Q: What does PBEsol give for Ag2GaAlSe4 (space group I-42m) (remark: doubtful: the gap is so narrow that the bands may be inverted)?
A: The reciprocal of the direction-averaged inverse hole effective mass is 0.106 m₀.

Task: estimate the HSE06 result for Cd3ZnTe3S (space group Pmm2) (-2% uniaxial deformation along [001]).
Answer: calculated Eg^dir 1.339 eV, E(ε) − E(0) 1.086 meV/atom and longitudinal stress in uniaxial tension (+) or compression (−) -0.547 GPa

Task: estimate the HSE06 result for MoCo2 (space group Cmcm) (under an applied pressure of 20 GPa).
Answer: volume per atom 10.9 Å3/atom

Task: estimate the HISS result for ordered Mg0.8Zn0.2Se (space group R3m) (+1.5% uniaxial deformation along [1-100]).
Answer: calculated Eg^dir 3.339 eV

Q: What does optPBE-vdW give for rock-salt TiN (space group Fm-3m) (+0.5% biaxial strain in the (001) plane)?
A: The in-plane ρ0 × λ (⊥ c) is 6.208 10⁻¹⁶ Ω m², the ρλ figure of merit for c-axis transport is 6.084 10⁻¹⁶ Ω m², the E(ε) − E(0) is 0.913 meV/atom and the average in-plane normal stress (+ tensile, − compressive) is 3.176 GPa.

Q: What does MACE-MPA-0 (machine-learned potential) give for Cu3AuAg8 (space group C2/m)?
A: The formation energy per atom is 0.06 eV per atom.

Q: What does PBEsol give for CoNiCuAl3 (space group Amm2) (remark: without LO-TO splitting)?
A: The highest optical phonon frequency at Γ is 392 cm-1.

Q: What does WC give for Sr2SiF8 (space group C2/m) (remark: doubtful)?
A: The reciprocal of the direction-averaged inverse hole effective mass is 2.604 m₀.

Q: What does r2SCAN give for Rh3In (space group Pm-3m)?
A: The electrical resistivity at 300 K is 22.4 uOhm cm.

Q: What does PET-OMAD-S+D3(BJ) (machine-learned potential) give for Y2Sc2AlN5 (space group R3m)?
A: The Voigt–Reuss–Hill shear modulus is 135.8 GPa, the Hill Young's modulus EH is 330.9 GPa, the C11 is 372.7 GPa, the C12 is 117.2 GPa, the C13 is 93.78 GPa and the C33 is 407.5 GPa.

Q: What does HSE06 give for ordered InP0.5As0.5 (space group R3m) (biaxial ε∥ = +1%, (0001) plane)?
A: The calculated Eg^dir is 0.710 eV.

Task: estimate the r2SCAN result for AlLaPtAu (space group R3m).
Answer: volume per atom 21.8 Å3/atom

Q: What does PBEsol give for Ti5Al2 (space group C2/m) (under an applied pressure of 6 GPa) (remark: without LO-TO splitting)?
A: The highest optical phonon frequency at Γ is 348 cm-1.

Task: estimate the PBEsol+D3(BJ)-ATM result for CsTaF6 (space group Fm-3m).
Answer: isotropic Poisson ratio (VRH) 0.363

Q: What does HSE06 give for BaMgAuGa2 (space group Imm2)?
A: The calculated energy band gap is 0.00 eV.

Task: estimate the PBEsol result for ordered Ga0.25Al0.75As (space group Pm).
Answer: density 4.087 g cm⁻³, average nearest-neighbor distance 2.455 Å, unit cell dimension a 6.586 Å, lattice parameter b 4.009 Å, lattice constant c 6.931 Å and cell angle beta (conventional cell) 90.02 degrees

Task: estimate the rMS-RPBEl result for Zr2InAlC (space group P4/mmm).
Answer: formation energy per atom -0.41 eV per atom

Q: What does PBEsol+DMFT give for CoCN2 (space group P6_3/mmc)?
A: The max. long-lived d moment (PM state) is 0.301 μ_B, the largest instantaneous d-shell magnetic moment is 1.329 μ_B and the effective mass enhancement is 1.622.

Q: What does r2SCAN0 give for Cd3ZnSe3Te (space group Cm) (at 3 GPa)?
A: The calculated energy band gap is 2.39 eV.

Q: What does PBEsol give for LaAgCuGa3 (space group P-6m2)?
A: The incompressibility is 94 GPa.

Q: What does DD-r2SCANH give for InGa3Al2P6 (space group Pmm2)?
A: The calculated energy band gap is 2.24 eV.

Q: What does PBEsol give for ordered YGa0.5Al0.5 (space group Fm-3m)?
A: The formation energy per atom is -0.53 eV per atom.

Q: What does r2SCAN give for ScInSSe (space group R3m)?
A: The volume per atom is 24.5 Å3/atom.

Task: estimate the PBEsol+DMFT result for V4PdZn (space group P4/mmm).
Answer: max. long-lived d moment (PM state) 0.380 μ_B, largest instantaneous d-shell magnetic moment 1.954 μ_B and effective mass enhancement 1.371

Q: What does HISS give for NbTi3C4 (space group Cmmm)?
A: The DOS within ~0.2 eV of EF is 0.148 states/eV per atom.

Q: What does PET-OMat-S (machine-learned potential) give for MgHg2BeTe4 (space group P-4m2)?
A: The incompressibility is 39 GPa.

Q: What does PET-MAD-S 1.6 (machine-learned potential) give for InP (+0.8% uniaxial deformation along [110])?
A: The volume per atom is 25.8 Å3/atom.
As measured, unstrained InP (F-43m) has a volume of 25.41 Å³/atom (diffraction).

Q: What does r2SCAN give for KHfO3 (space group C2/m)?
A: The static dielectric constant is 11.0.

Q: What does PBEsol give for Ir3Zn (space group I4/mmm) (remark: without LO-TO splitting)?
A: The highest optical phonon frequency at Γ is 226 cm-1.

Task: estimate the HSE12s result for SbN2S2 (space group C2/m).
Answer: DOS within ~0.4 eV of EF 0.328 states/eV per atom

Task: estimate the MACE-MPA-0 (machine-learned potential) result for KNaTa2O6 (space group Fm-3m).
Answer: incompressibility 181 GPa

Q: What does PBEsol give for RbLiWO4 (space group I-4) (uniaxial strain ∥ [001]: -3.6%, transverse dimensions constant) (remark: without LO-TO splitting)?
A: The highest optical phonon frequency at Γ is 945 cm-1.